{"formula": "HgK2O2", "sg": "I4/mmm", "xc": "optB86b-vdW", "cell volume per atom [A^3/atom]": 21.1, "measured": "volume 21.42 Å³/atom (diffraction)"}
{"formula": "aluminium antimonide", "xc": "hybrid DFT (HSE06)", "cell volume per atom [A^3/atom]": 29.4, "measured": "volume 28.86 Å³/atom (diffraction)"}
{"formula": "InNb2B", "sg": "P63/mmc", "xc": "r²SCAN+rVV10", "cell volume per atom [A^3/atom]": 16.4}
{"formula": "Zn2AuCs", "sg": "R3m", "xc": "rev-vdW-DF2", "cell volume per atom [A^3/atom]": 29.1}
{"formula": "In5CuRh6", "sg": "Cmmm", "xc": "DFT (r2SCAN)", "cell volume per atom [A^3/atom]": 15.8}
{"formula": "VZn35O36", "sg": "P3m1", "xc": "DFT (r2SCAN)", "cell volume per atom [A^3/atom]": 11.9}
{"formula": "Cu2Ni15Y2", "sg": "R-3m", "xc": "DFT (r2SCAN)", "cell volume per atom [A^3/atom]": 12.3}
{"formula": "SnZnAg2SeS3", "sg": "Cm", "xc": "DFT (r2SCAN)", "cell volume per atom [A^3/atom]": 23.7}
{"formula": "In3TlS5", "sg": "C2/m", "xc": "DFT (r2SCAN)", "cell volume per atom [A^3/atom]": 24.3, "measured": "volume 23.56 Å³/atom (diffraction)"}
{"formula": "gold(III) phosphate", "sg": "C2/c", "xc": "hybrid DFT (HSE06)", "cell volume per atom [A^3/atom]": 14.7}
{"formula": "BaIrO3", "sg": "C2/c", "xc": "r²SCAN+rVV10", "cell volume per atom [A^3/atom]": 13.5, "measured": "BaIrO3 (Pm-3m): volume 13.79 Å³/atom (diffraction)"}
{"formula": "Sc2Cu2Sr3O5S2", "sg": "I4/mmm", "xc": "r²SCAN+rVV10", "cell volume per atom [A^3/atom]": 15.1, "measured": "volume 15.42 Å³/atom (diffraction)"}
{"formula": "OsZrHf14O32", "sg": "P1", "xc": "DFT (r2SCAN)", "cell volume per atom [A^3/atom]": 11.5}
{"formula": "Al8Ti24C32N", "sg": "Cm", "case": "spin-unpolarized", "xc": "DFT (r2SCAN)", "cell volume per atom [A^3/atom]": 10.0}
{"formula": "La2RbSe3", "sg": "P63/mmc", "xc": "DFT (r2SCAN)", "cell volume per atom [A^3/atom]": 32.1}
{"formula": "Rh3La", "sg": "P63/mmc", "xc": "DFT (r2SCAN)", "cell volume per atom [A^3/atom]": 18.1, "measured": "Rh3La (R-3m): volume 18.06 Å³/atom (diffraction)"}
{"formula": "Sc3SbTe2", "sg": "R-3m", "xc": "DFT (PBEsol)", "cell volume per atom [A^3/atom]": 24.6}
{"formula": "Pt2MnSc", "sg": "P4/mmm", "xc": "DFT (r2SCAN)", "cell volume per atom [A^3/atom]": 15.9}
{"formula": "CdBaAsF", "sg": "P4/nmm", "xc": "r²SCAN+rVV10", "cell volume per atom [A^3/atom]": 23.0}
{"formula": "half-Heusler CuMgSb", "xc": "r²SCAN+rVV10", "cell volume per atom [A^3/atom]": 19.5, "measured": "volume 19.55 Å³/atom (diffraction)"}
{"formula": "Al2BaTe4", "sg": "Cccm", "xc": "HSE06+D3", "cell volume per atom [A^3/atom]": 33.0, "measured": "Al2BaTe4 (P4/nbm): volume 34.77 Å³/atom (diffraction)"}
{"formula": "Sc2CO", "sg": "R-3m", "xc": "r²SCAN+rVV10", "cell volume per atom [A^3/atom]": 11.9}
{"formula": "AuAlS2", "sg": "I-42d", "xc": "DFT (r2SCAN)", "cell volume per atom [A^3/atom]": 20.8}
{"formula": "Mg3Hg12FeS16", "sg": "I-43m", "xc": "r²SCAN+rVV10", "cell volume per atom [A^3/atom]": 24.5}
{"formula": "OsW2Ta3", "sg": "Cmmm", "xc": "DFT (r2SCAN)", "cell volume per atom [A^3/atom]": 16.5}
{"formula": "Pd5Pt5In2", "sg": "C2/m", "xc": "DFT (r2SCAN)", "cell volume per atom [A^3/atom]": 15.7}
{"formula": "Cd3HgTe4", "sg": "I-42m", "xc": "DFT (r2SCAN)", "cell volume per atom [A^3/atom]": 35.3}
{"formula": "DyScSb", "sg": "P4/nmm", "xc": "DFT (r2SCAN)", "cell volume per atom [A^3/atom]": 25.5}
{"formula": "CaB2C6", "sg": "Amm2", "xc": "DFT (r2SCAN)", "cell volume per atom [A^3/atom]": 11.4}
{"formula": "Ni2Ti3", "sg": "Pmmm", "xc": "DFT (r2SCAN)", "cell volume per atom [A^3/atom]": 14.1}
{"formula": "Ca8Ge7PO24", "sg": "P-1", "xc": "r²SCANh", "cell volume per atom [A^3/atom]": 10.3}
{"formula": "CaSe", "sg": "F-43m", "xc": "r²SCAN+rVV10", "cell volume per atom [A^3/atom]": 34.8}